Q: What does r2SCAN give for TiFeRu2 in Fm-3m, No. 225 (remark: the magnetic order is undecided)?
A: The largest atom-resolved magnetic moment is 3.32 Bohr magnetons, the volume magnetization μ0M is 0.87 T, the absolute spin polarisation at the Fermi level is 77 % and the magnetic energy difference ΔE = E_other − EFM (lowest-energy other order) is 4 meV per magnetic atom.

Q: What does r2SCAN+rVV10 give for ScTh2Te4 in C2/m, No. 12?
A: The largest atom-resolved magnetic moment is 0.21 Bohr magnetons, the volume magnetization μ0M is 0.05 T, the absolute spin polarisation at the Fermi level is 47 % and the magnetic energy difference ΔE = E_other − EFM (lowest-energy other order) is 14 meV per magnetic atom.

Q: What does r2SCAN give for Sc2FePd in Fm-3m?
A: The largest atom-resolved magnetic moment is 1.99 Bohr magnetons, the volume magnetization μ0M is 0.00 T, the absolute spin polarisation at the Fermi level is 0.0 % and the magnetic energy difference ΔE = E_other − EFM (lowest-energy other order) is -61.3 meV per magnetic atom.

Q: What does r2SCAN give for Ba2NiPdH5 in I4mm, No. 107?
A: The largest atom-resolved magnetic moment is 0.15 Bohr magnetons, the volume magnetization μ0M is 0.03 T, the absolute spin polarisation at the Fermi level is 32 % and the magnetic energy difference ΔE = E_other − EFM (lowest-energy other order) is 7 meV per magnetic atom.

Q: What does PBE give for LaLuHg2 in P4/mmm, No. 123?
A: The largest atom-resolved magnetic moment is 0.20 Bohr magnetons, the volume magnetization μ0M is 0.00 T, the absolute spin polarisation at the Fermi level is 0.0 % and the magnetic energy difference ΔE = E_other − EFM (lowest-energy other order) is -2 meV per magnetic atom.

Q: What does r2SCAN give for SrCoP in P63/mmc, No. 194?
A: The largest atom-resolved magnetic moment is 1.56 Bohr magnetons, the volume magnetization μ0M is 0.00 T and the absolute spin polarisation at the Fermi level is 0.0 %.

Q: What does r2SCAN give for MnRuAl2 in P4/mmm, No. 123?
A: The largest atom-resolved magnetic moment is 3.42 Bohr magnetons, the volume magnetization μ0M is 0.00 T, the absolute spin polarisation at the Fermi level is 0.0 % and the magnetic energy difference ΔE = E_other − EFM (lowest-energy other order) is -110 meV per magnetic atom.

Q: What does r2SCAN give for FeCoSi4 in P4/mmm, No. 123?
A: The largest atom-resolved magnetic moment is 0.45 Bohr magnetons, the volume magnetization μ0M is 0.07 T, the absolute spin polarisation at the Fermi level is 24 % and the magnetic energy difference ΔE = E_other − EFM (lowest-energy other order) is 6 meV per magnetic atom.

Q: What does r2SCAN give for RuZn3 in I4/mmm, No. 139?
A: The largest atom-resolved magnetic moment is 0.72 Bohr magnetons, the volume magnetization μ0M is 0.00 T, the absolute spin polarisation at the Fermi level is 0.0 % and the magnetic energy difference ΔE = E_other − EFM (lowest-energy other order) is -10 meV per magnetic atom.

Task: estimate the r2SCAN result for FeOs in Pm-3m.
Answer: largest atom-resolved magnetic moment 2.84 Bohr magnetons, volume magnetization μ0M 0.00 T, absolute spin polarisation at the Fermi level 0.0 % and magnetic energy difference ΔE = E_other − EFM (lowest-energy other order) -125.4 meV per magnetic atom

In experiments on CuFeS2 (I-42d), the ordered moment is 3.85 μB (for Fe).
Q: What does r2SCAN+rVV10 give for chalcopyrite copper iron disulfide?
A: The largest atom-resolved magnetic moment is 3.34 Bohr magnetons, the volume magnetization μ0M is 0.00 T and the magnetic energy difference ΔE = E_other − EFM (lowest-energy other order) is -400 meV per magnetic atom.

Q: What does r2SCAN give for CaMgNi4 in F-43m, No. 216?
A: The largest atom-resolved magnetic moment is 0.39 Bohr magnetons, the volume magnetization μ0M is 0.19 T, the absolute spin polarisation at the Fermi level is 46 % and the magnetic energy difference ΔE = E_other − EFM (lowest-energy other order) is 9 meV per magnetic atom.

As measured, Fe3PtN (Pm-3m) has a saturation moment per atom of 1.55 μB.
Q: What does r2SCAN give for Fe3PtN in Pm-3m?
A: The largest atom-resolved magnetic moment is 2.66 Bohr magnetons, the volume magnetization μ0M is 1.79 T, the absolute spin polarisation at the Fermi level is 71 % and the magnetic energy difference ΔE = E_other − EFM (lowest-energy other order) is 94 meV per magnetic atom.

Task: estimate the r2SCAN result for VCuBe4 in F-43m.
Answer: largest atom-resolved magnetic moment 2.01 Bohr magnetons, volume magnetization μ0M 0.00 T, absolute spin polarisation at the Fermi level 0.0 % and magnetic energy difference ΔE = E_other − EFM (lowest-energy other order) -11 meV per magnetic atom

Q: What does r2SCAN give for EuPaS4 in I41/amd, No. 141?
A: The largest atom-resolved magnetic moment is 6.38 Bohr magnetons, the volume magnetization μ0M is 0.00 T and the magnetic energy difference ΔE = E_other − EFM (lowest-energy other order) is -32 meV per magnetic atom.

Q: What does r2SCAN give for ScZrFe4Si4 in P4/mmm?
A: The largest atom-resolved magnetic moment is 2.53 Bohr magnetons, the volume magnetization μ0M is 0.81 T, the absolute spin polarisation at the Fermi level is 20 % and the magnetic energy difference ΔE = E_other − EFM (lowest-energy other order) is 9.7 meV per magnetic atom.

Q: What does r2SCAN give for LiRh2Sn in P63/mmc?
A: The largest atom-resolved magnetic moment is 0.38 Bohr magnetons and the absolute spin polarisation at the Fermi level is 30 %.

Q: What does r2SCAN give for TiCu2 in Cmcm, No. 63?
A: The largest atom-resolved magnetic moment is 0.57 Bohr magnetons, the volume magnetization μ0M is 0.00 T, the absolute spin polarisation at the Fermi level is 0.0 % and the magnetic energy difference ΔE = E_other − EFM (lowest-energy other order) is -11 meV per magnetic atom.

Task: estimate the r2SCAN result for ScFeIr6 in Fm-3m.
Answer: largest atom-resolved magnetic moment 3.25 Bohr magnetons, volume magnetization μ0M 0.00 T, absolute spin polarisation at the Fermi level 0.0 % and magnetic energy difference ΔE = E_other − EFM (lowest-energy other order) -86 meV per magnetic atom

Q: What does r2SCAN give for LaBiMn2O6 in R3, No. 146?
A: The largest atom-resolved magnetic moment is 3.64 Bohr magnetons, the volume magnetization μ0M is 0.77 T and the magnetic energy difference ΔE = E_other − EFM (lowest-energy other order) is 25 meV per magnetic atom.

Q: What does r2SCAN+D4 give for LiNb3I8 in P3m1, No. 156?
A: The largest atom-resolved magnetic moment is 0.80 Bohr magnetons, the volume magnetization μ0M is 0.00 T and the magnetic energy difference ΔE = E_other − EFM (lowest-energy other order) is -55 meV per magnetic atom.

Task: estimate the r2SCAN result for LuCo4B4 in P42/n (remark: the magnetic order is undecided).
Answer: largest atom-resolved magnetic moment 0.27 Bohr magnetons, volume magnetization μ0M 0.00 T, absolute spin polarisation at the Fermi level 0.0 % and magnetic energy difference ΔE = E_other − EFM (lowest-energy other order) -1.2 meV per magnetic atom

Task: estimate the r2SCAN result for LaCuO3 in R-3c, No. 167.
Answer: largest atom-resolved magnetic moment 0.71 Bohr magnetons, volume magnetization μ0M 0.00 T and magnetic energy difference ΔE = E_other − EFM (lowest-energy other order) -90 meV per magnetic atom

Measurements on RbMnSb (P4/nmm) find an ordered moment of 4.22 μB (for Mn, at 9.9 K, by neutron diffraction).
Q: What does r2SCAN give for RbMnSb in P4/nmm, No. 129?
A: The largest atom-resolved magnetic moment is 4.30 Bohr magnetons, the volume magnetization μ0M is 0.00 T and the magnetic energy difference ΔE = E_other − EFM (lowest-energy other order) is -245 meV per magnetic atom.

Task: estimate the r2SCANh result for K2NiS2 in Ibam, No. 72.
Answer: largest atom-resolved magnetic moment 1.51 Bohr magnetons, volume magnetization μ0M 0.00 T and magnetic energy difference ΔE = E_other − EFM (lowest-energy other order) -18 meV per magnetic atom

Task: estimate the r2SCANh result for Li3FeF6 (trilithium hexafluoroferrate) in R3, No. 146.
Answer: largest atom-resolved magnetic moment 4.07 Bohr magnetons, volume magnetization μ0M 0.00 T and magnetic energy difference ΔE = E_other − EFM (lowest-energy other order) 0.0 meV per magnetic atom

Q: What does r2SCAN give for Ac2FePdO6 in C2/m, No. 12?
A: The largest atom-resolved magnetic moment is 3.62 Bohr magnetons, the volume magnetization μ0M is 0.00 T and the magnetic energy difference ΔE = E_other − EFM (lowest-energy other order) is -13 meV per magnetic atom.

Q: What does r2SCAN+rVV10 give for Sr3TiBi5 in P63/mcm, No. 193 (remark: the magnetic order is undecided)?
A: The largest atom-resolved magnetic moment is 0.28 Bohr magnetons, the volume magnetization μ0M is 0.00 T, the absolute spin polarisation at the Fermi level is 0.0 % and the magnetic energy difference ΔE = E_other − EFM (lowest-energy other order) is -1 meV per magnetic atom.

Q: What does r2SCAN give for NaZrTe2 in R-3m, No. 166?
A: The largest atom-resolved magnetic moment is 0.21 Bohr magnetons, the volume magnetization μ0M is 0.03 T, the absolute spin polarisation at the Fermi level is 23 % and the magnetic energy difference ΔE = E_other − EFM (lowest-energy other order) is 1 meV per magnetic atom.

Q: What does r2SCAN give for MoSiO4 in P-1, No. 2?
A: The largest atom-resolved magnetic moment is 1.11 Bohr magnetons and the volume magnetization μ0M is 0.00 T.

Q: What does r2SCAN give for RhZnAl in I4mm, No. 107?
A: The largest atom-resolved magnetic moment is 0.29 Bohr magnetons, the volume magnetization μ0M is 0.09 T, the absolute spin polarisation at the Fermi level is 13 % and the magnetic energy difference ΔE = E_other − EFM (lowest-energy other order) is 10 meV per magnetic atom.

Q: What does r2SCAN+rVV10 give for SrScAs in I4/mmm, No. 139?
A: The largest atom-resolved magnetic moment is 0.46 Bohr magnetons, the volume magnetization μ0M is 0.12 T, the absolute spin polarisation at the Fermi level is 56 % and the magnetic energy difference ΔE = E_other − EFM (lowest-energy other order) is 4.7 meV per magnetic atom.